In the lab, unstrained LiLa2RuO6 (P21/c) shows a volume of 12.20 Å³/atom (diffraction). MACE-MPA-0 (machine-learned potential) gives LiLa2RuO6 [P21/c] (+0.75% uniaxial strain along [010]) (remark: not the ground state) a volume of 12.6 Å³ per atom.